Calculated properties

[SevenNet-l3i5 (machine-learned potential)] Ni2TaZn [P4/mmm] (remark: without LO-TO splitting): top optical phonon = 220 cm⁻¹
[r2SCAN] NiIrMo [P2_1/m], (001)-plane biaxial strain: -0.5%: volume = 13 Å³ per atom
[r2SCAN] ordered CdSn0.5Ge0.5As2 [Ama2]: density of states within about 0.4 eV of the Fermi level = 0.185 states/eV per atom, energy relative to the I-42m order = 31.82 meV/atom
[PBEsol] Al2TlMg2 [P2/m] (remark: doubtful): density of states within about 0.2 eV of the Fermi level = 0.355 states/eV per atom
[r2SCAN] Na2TaNbO6 [R3] (remark: doubtful): hole mass (harmonic mean over directions) = 3.984 m_e
[PBEsol] Co3CuRu3 [R3m]: lattice constant a = 2.579 Å, lattice constant c = 43.51 Å, density = 10.80 g/cm³, mean distance to the nearest neighbour = 2.506 Å
[HSE06] KNaCdSnS4 [I-4], +1.5% shear strain between [100] and [001]: mean electron mass = 0.30 electron masses
[HSE06] KCN5O2 [Cc]: shortest distance from C to its first shell of neighbours = 1.326 Å, longest distance from C to its first shell of neighbours = 1.422 Å
[rVV10] Nb2FeSe6 [C2/m]: density of states within about 0.2 eV of the Fermi level = 0.377 states/eV per atom, spin polarisation near the Fermi level = -54.61 %, largest spin moment on one atom = 2.290 μB
[rev-vdW-DF2] Hf2Al [I4/mmm]: density of states within about 0.2 eV of the Fermi level = 0.426 states/eV per atom, mean Fermi velocity = 5.402 10⁵ m/s
[PBEsol] PdNiFe2Te8 [C2/m], using the Fe2PdPtTe8 cell parameters: calculated band gap = 0.0 eV
[WC] Bi2InGaC2O2 [P3m1]: hole mass (harmonic mean over directions) = 0.289 m_e
[LDA] L10 FeNi (remark: doubtful: it includes the strain energy of another functional's geometry): energy of formation = 0.0 eV per atom
[PBEsol] Rh2ScYbTe2 [P-4m2]: volume = 21 Å³ per atom
[BLYP] In2Ir [Fm-3m] (remark: without LO-TO splitting): top optical phonon = 129 cm⁻¹
[PBEsol] K2TeI2Br2 [Pmmn]: mean electron mass = 0.51 electron masses
[MEAM (force field)] Al3Fe5 [Im-3m], (001)-plane biaxial strain: -1%: energy relative to the unstrained cell = 1.080 meV/atom, mean in-plane stress, positive in tension = -1.311 GPa
[PBEsol] Zr2Co2Cu [C2/c]: lowest optical phonon at the zone centre (negative if imaginary) = 95.56 cm⁻¹
[r2SCAN] ordered Hf0.75Ti0.25P [P2/c]: volume = 17 Å³ per atom
[PBEsol+DMFT] Sn4Fe3 [C2/m]: largest lasting moment of a d shell in the paramagnet = 1.314 μB, largest instantaneous moment of a d shell = 2.091 μB, mass enhancement of the quasiparticles = 2.960
[r2SCAN] MnVLaP2 [I-4m2] (remark: doubtful): calculated band gap = 0.0 eV
[TPSS] Hf4C2AsSe [P-6m2]: density of states within about 0.2 eV of the Fermi level = 0.322 states/eV per atom
[HSE06] ordered Ba0.5Sr0.5TeO4 [P-3m1]: mean electron mass = 0.52 electron masses
[GW (G0W0 from r²SCAN)] GeBi2Se4, atomically thin sheet: calculated smallest direct gap = 1.012 eV
[LDA] Mn5Ni [P4/mmm]: density of states within about 0.2 eV of the Fermi level = 1.519 states/eV per atom, largest spin moment on one atom = 0.001 μB
[HSE06] Sn2Ag6Ca [P4/mmm]: volume = 22 Å³ per atom
[MEAM (force field)] NiCo5Cr2 [I4/mmm] (remark: doubtful: it relaxed to a cell whose proportions differ from the given one's by over 8%): volume = 11 Å³ per atom
[r2SCAN] Li4OBr2 [I4/mmm], (110)-plane biaxial strain: +1%: volume = 15 Å³ per atom
[r²SCAN+rVV10] Ge2H12B2N2 [P21/c], at 2 GPa: longest distance from B to its first shell of neighbours = 1.217 Å, change in volume = -11.29 %
[LDA] GaS [R-3m]: volume = 21 Å³ per atom [measured: GaS (P63/mmc): volume 21.57 Å³/atom (diffraction)]
[PBEsol] Ca3MgZn2N2As2 [Pm]: onset of strong absorption (10 per μm) = 2.019 eV, reflectance at 589 nm = 38.27 %, refractive index at 589 nm = 4.150, extinction coefficient at 589 nm = 0.606, refractive index at 193 nm = 1.473, extinction coefficient at 193 nm = 1.905
[HSE06] Sc8Fe2InGa5 [I4/mmm] (remark: doubtful: it includes the strain energy of another functional's geometry): energy of formation = -0.4 eV per atom